First-principles data

Crystal	Space group	Functional	Calculated band gap [eV]	measured
CaZnOS	R3m	r2SCANh	3.59	CaZnOS (P63mc): optical gap = 4.5 eV (the peak of the host exciton's band, not its onset, at 10 K, by luminescence excitation spectroscopy, on a powder)